Crystal	Symmetry	Case	Method	Remark	Maximum zone-center phonon frequency (no LO-TO splitting) [1/cm]	measured
Mg2CdSc6In3	C2/m	-	GGA-PBEsol	without LO-TO splitting	285	-
orthorhombic nickel monogermanide	-	biaxial ε$_{∥}$ = -3%, (001) plane	HSE06	without LO-TO splitting	295	-
tetragonal tantalum monophosphide (TaP)	I4$_{1}$md	-	LDA	without LO-TO splitting	414	highest zone-centre phonon = 411 cm⁻¹ (single crystal, Raman at room temperature)
rhombohedral ordered AlSe$_{0.5}$S$_{0.5}$	R3m	-	rev-vdW-DF2	without LO-TO splitting	465	-